Calculated properties

1. trigonal PtSnS4 (space group P3m1, trigonal), 1 + 1 superlattice: PET-MAD-S 1.6+D3(BJ) (machine-learned potential) mean atomic volume 20.7 Å3/atom
2. MgCd3S3Se (space group P3m1), +1.2% biaxial strain in the (0001) plane: r2SCAN meta-GGA mean atomic volume 25.9 Å3/atom
3. trigonal Ca3Se2Te (space group P-3m1, trigonal), at 3 GPa: DFT (PBEsol) mean atomic volume 25.7 Å3/atom
4. monoclinic SnCaNa2STe3 (space group Cm, monoclinic): DFT (PBEsol) mean atomic volume 36.2 Å3/atom
5. hexagonal MgPdSr (space group P-6m2, hexagonal): BLYP mean atomic volume 28.5 Å3/atom
6. trigonal ordered Rb0.5K0.5Se0.5S0.5 (space group P3m1, trigonal): r2SCAN meta-GGA mean atomic volume 34.9 Å3/atom
7. rhombohedral In2BaP2 (space group R-3m, rhombohedral): PET-OMAD-S (machine-learned potential) mean atomic volume 27.4 Å3/atom; vs expt.: In2BaP2 (P21/m): volume 26.92 Å³/atom (90 K, diffraction)
8. orthorhombic Cs3FrI4 (space group Cmmm, orthorhombic): r2SCAN meta-GGA mean atomic volume 59.9 Å3/atom
9. orthorhombic Sn8AuAg (space group C222, orthorhombic), -1% biaxial strain in the (100) plane: r²SCAN+SOC mean atomic volume 25.3 Å3/atom
10. trigonal K6OPo2 (space group P-3m1, trigonal): DFT (PBEsol) mean atomic volume 33.5 Å3/atom
11. stannite-type CdCu2GeTe4, -0.8% uniaxial strain along [001]: r²SCAN+D3(BJ)-ATM mean atomic volume 28.2 Å3/atom
12. tetragonal MgBeSi2P4 (space group I-4, tetragonal): HSE06 hybrid DFT mean atomic volume 18.6 Å3/atom
13. rutile SnO2 (space group P42/mnm), +3.6% uniaxial strain along [001]: rigid-ion Morse (force field) mean atomic volume 12.2 Å3/atom; vs expt.: unstrained SnO2 (P42/mnm): volume 11.92 Å³/atom (diffraction)
14. orthorhombic ordered ScP0.8As0.2 (space group Immm, orthorhombic): SevenNet-l3i5 (machine-learned potential) mean atomic volume 19.2 Å3/atom
15. Zr4GaN2S (space group P-6m2): AM05 mean atomic volume 15.1 Å3/atom
16. hexagonal YHI2 (space group P6_3/mmc, hexagonal): rVV10 mean atomic volume 26.9 Å3/atom